Cs2KLaCl6 (space group Fm-3m)
functional: PET-OMat-S (machine-learned potential)
volume: 39.2 Å³ per atom

Ga2PAs (space group P3m1), (0001) biaxial strain, ε = -0.5%
functional: SevenNet-0 (machine-learned potential)
volume: 22.1 Å³ per atom

CaMgZn2In (space group I-4m2)
functional: PET-MAD-S 1.6 (machine-learned potential)
volume: 21.9 Å³ per atom

ZrMo2O8 (zirconium(IV) molybdate) (space group Pmn21), uniaxial strain ε = +2% along [001]
functional: PET-MAD-S 1.6 (machine-learned potential)
volume: 18.2 Å³ per atom
experiment: unstrained ZrMo2O8 (Pmn21): volume = 17.87 Å³/atom (diffraction)

Ba3SrN4Br2 (space group P1)
functional: r²SCAN
volume: 24.0 Å³ per atom

TaZrWMo (space group P4mm)
functional: HSE06
volume: 17.5 Å³ per atom

HgGa7 (space group Fm-3m)
functional: r²SCAN
volume: 18.7 Å³ per atom

Mo3S5Te (space group P31m)
functional: LDA
volume: 18.3 Å³ per atom

SrCuPtSn2 (space group I-4m2)
functional: optPBE-vdW
volume: 24.2 Å³ per atom

ZrS2Br2 (space group C2/m), -1% biaxial strain in the (001) plane
functional: BEEF-vdW
volume: 28.5 Å³ per atom

BaAlBSnO6 (space group R3)
functional: PBEsol
volume: 13.8 Å³ per atom

NbMo7 (space group Cmmm)
functional: r2SCAN+D3(BJ)-ATM
volume: 15.8 Å³ per atom

LiScO2 (lithium scandium oxide) (space group I41/amd)
functional: PBEsol
volume: 10.0 Å³ per atom

CaHgO2 (space group R-3m)
functional: WC
volume: 16.9 Å³ per atom

Sc7In (space group Fm-3m)
functional: SOGGA
volume: 23.1 Å³ per atom

CdAlAsS (space group R3m)
functional: PBEsol
volume: 23.5 Å³ per atom

Lu2ZrN3 (space group P-3m1)
functional: r²SCAN
volume: 12.8 Å³ per atom

Nb2VS3 (space group R32)
functional: PBEsol
volume: 14.5 Å³ per atom

W2CuNi (space group P4/mmm)
functional: r²SCAN
volume: 13.4 Å³ per atom

LaAgZn2 (space group Fm-3m)
functional: r²SCAN
volume: 20.7 Å³ per atom

Ta2Pd3Ru3Si4 (space group I4/mmm)
functional: PBEsol
volume: 13.8 Å³ per atom

HfZr4S3Se7 (space group P3m1)
functional: rVV10
volume: 25.1 Å³ per atom

cubic potassium cesium antimonide
functional: LDA
volume: 36.2 Å³ per atom

Mg3CdO4 (space group P3m1)
functional: PET-OMAD-S (machine-learned potential)
volume: 13.0 Å³ per atom